DFT results

* CuAu-ordered GaAlAs2 in P-4m2, -0.8% uniaxial strain along [001]: r²SCAN calculated smallest direct gap 1.536 eV
* C$_{2}$SiTi in P3m1, [0001] axis strained by +2%, remaining dimensions unchanged: GLLB-SC calculated smallest direct gap 2.129 eV
* 2H-SnS2 in P-3m1, +1% biaxial strain in the (0001) plane: PBE+D3(BJ) calculated smallest direct gap 1.382 eV [experiment: unstrained SnS2 (CdI2 type (C6), P-3m1): smallest direct gap = 2.88 eV (direct transition, optical absorption)]
* wurtzite GaN in P6$_{3}$mc, uniaxial strain ε = -3% along [0001]: r²SCANh calculated smallest direct gap 3.141 eV [experiment: unstrained GaN (wurtzite, P63mc): band gap = 3.44 eV (300 K)]
* BeS$_{2}$Zn in P$\bar{4}$m2: HSE06@PBE calculated smallest direct gap 4.208 eV
* zinc-blende AsGa in F$\bar{4}$3m, under 1.5 GPa: GW (G0W0@LDA) calculated smallest direct gap 1.151 eV [experiment: AsGa (sphalerite, F-43m) at ambient pressure: band gap = 1.43 eV (at Γ)]
* B1 BaS, under 4 GPa: GW (G0W0@PBEsol) calculated smallest direct gap 3.257 eV [experiment: BaS (NaCl type, Fm-3m) at ambient pressure: smallest direct gap = 3.94 eV (single crystal, 2 K, direct gap at X point)]
* Li3Sb in Fm-3m: HSE06@PBE calculated smallest direct gap 3.055 eV [experiment: Li3Sb (Fm-3m): smallest direct gap = 3.1 eV (film, optical)]
* diamond (C), (001) plane strained biaxially by -1.6%: GW (G0W0@PBE) calculated smallest direct gap 7.277 eV [experiment: unstrained C (diamond, Fd-3m): smallest direct gap = 7.3 eV]
* antifluorite Mg$_{2}$Si, [110] axis strained by -2.25%, remaining dimensions unchanged: HSE06 (remark: doubtful: the step to a band edge, which was taken from another method's bands, may not hold here) calculated smallest direct gap 2.590 eV [experiment: unstrained Mg2Si (Fm-3m): smallest direct gap = 2.17 eV]
* w-AlN, under 15 GPa: AM05 calculated smallest direct gap 4.833 eV [experiment: AlN (2H, P63mc) at ambient pressure: band gap = 6.2 eV (direct)]
* antifluorite Rb$_{2}$S in Fm$\bar{3}$m: PBE0@PBE calculated smallest direct gap 4.155 eV
* antifluorite Li$_{2}$S in Fm$\bar{3}$m, (110) plane strained biaxially by +1.5%: HSE06@PBE calculated smallest direct gap 5.224 eV
* cubic AsB in F$\bar{4}$3m, under 10 GPa: GW (G0W0@PBE) calculated smallest direct gap 4.200 eV [experiment: AsB (F-43m) at ambient pressure: smallest direct gap = 4.12 eV (298 K, ellipsometry)]
* GaN$_{2}$Y in P3m1, (11$\bar{2}$0) plane strained biaxially by -2.25%: GW (G0W0@PBE) calculated smallest direct gap 1.643 eV
* zinc-blende GaP, (001) plane strained biaxially by +1.2%: PBE0@PBE calculated smallest direct gap 3.270 eV [experiment: unstrained GaP (F-43m): smallest direct gap = 2.78 eV (298 K, at zone centre)]